Computed values

| Formula | Symmetry | Case | Functional | Remark | Result | experiment |
|---|---|---|---|---|---|---|
| cubic perovskite NbO₃Sr | - | -1.2% (001) biaxial strain | AM05 | doubtful: it includes the strain energy of another functional's geometry | E(ε) − E(0) -3.089 meV/atom | - |
| AgAl | C2/m, #12 | +1% (100) biaxial strain | EAM (force field) | - | mean atomic volume 16.9 Å³/atom | unstrained AgAl (R-3m): volume = 17.18 Å³/atom (diffraction) |
| alpha-HO₂Sc | Pnma, #62 | - | GGA-PBE | - | hole effective mass mh* harmonically averaged over directions 2.079 m₀ | - |
| CsI | Fm3̄m, #225 | +3% (001) biaxial strain | GGA-PBEsol | - | hole effective mass mh* harmonically averaged over directions 1.131 m₀; E(ε) − E(0) 7.010 meV/atom; average of the two in-plane principal stresses (tension taken as positive) 0.634 GPa | - |